crystal & space group & system & method & result & experimental value \\
\hline
CrTi3Se8 & R-3m & - & r2SCAN+rVV10 & density 5.16 g/cm3; ΔE vs. competing phases 20 meV atom⁻¹; atomization energy per atom 4.47 eV/atom; total density of states (TDOS) at E_F 0.32 per eV per atom & - \\
La3Ni3Zn & Cmcm & - & r²SCAN & mean atomic volume 21 Å³ per atom & - \\
B20 nickel monosilicide & P2_13 & - & HSE06 & calculated bandgap energy 0.0 eV & NiSi (Pnma): band gap 0 eV (a metal, no gap) \\
LaBN2 & R-3c & neutral missing N atom & r²SCAN & change in net magnetic moment per vacancy 0.00 μB & - \\
Y2ScS3 & P-3m1 & - & PBEsol & K_0 105 GPa & - \\
weberite-type La3TaO7 & Cmcm & interstitial Ni & r²SCAN & binding energy (BE) of one additional Ni atom -2.80 eV; relaxation volume of one Ni interstitial 10.1 Å3; ΔM_tot of the cell on adding one Ni atom 0.00 μB & - \\
Sb2TeSe2 & R3m & (11-20) surface plane & r2SCAN+D4 & surface energy 0.4 J/m2 & - \\
CaInI3 & Cmcm & - & HSEsol & magnetization M 0.0 μB per atom & - \\